Task: estimate the DFT (PBE) result for alpha-quartz-type FePO₄ (remark: not the ground state).
Answer: volume 15.0 A^3/atom
In the lab, it shows a volume of 13.73 Å³/atom (diffraction).

Q: What does AM05 give for K₂PNO₆ in Pm, No. 6?
A: The ΔHf is -1.56 eV atom⁻¹.

Task: estimate the WC result for CoPd in P6̄m2, No. 187.
Answer: DOS near EF (about ±0.2 eV) 1.000 states/eV per atom, average Fermi velocity 3.436 10⁵ m/s, spin polarization ratio near the Fermi energy -73.08 % and largest on-site spin moment 1.934 μ_B
In the lab, Co0.5Pd0.5 (alloy, Fm-3m) shows an ordered moment of 1.97 μB (for Co, magnetic diffuse neutron scattering).

Task: estimate the DFT (PBEsol) result for VW₂Ge₃Si₃ in Cm, No. 8 (-3% biaxial strain parallel to (001)).
Answer: unit cell dimension a 12.17 Å, lattice constant b 3.137 Å, unit-cell parameter c 7.940 Å, mass per unit volume 10.05 g/cm^3, average nearest-neighbor distance ⟨dNN⟩ 2.528 Å and shortest Ge–neighbor distance in the first coordination shell 2.553 Å

Q: What does HSE06@PBE give for a sheet of MoCl₃ (biaxial in-plane strain ε = +3.6%) (remark: doubtful)?
A: The IP is 5.48 eV.

Task: estimate the DFT (PBEsol) result for BiFeAl₂O₆ in R3, No. 146 (remark: not the ground state).
Answer: volume 10.3 A^3/atom

Q: What does MACE-MPA-0 (machine-learned potential) give for chalcopyrite CdSnAs2 in I-42d?
A: The bulk modulus K is 47 GPa.

Task: estimate the PET-OMAD-S (machine-learned potential) result for K₂LiSb in Cmcm, No. 63 (remark: without LO-TO splitting).
Answer: maximum zone-center phonon frequency (no LO-TO splitting) 444 1/cm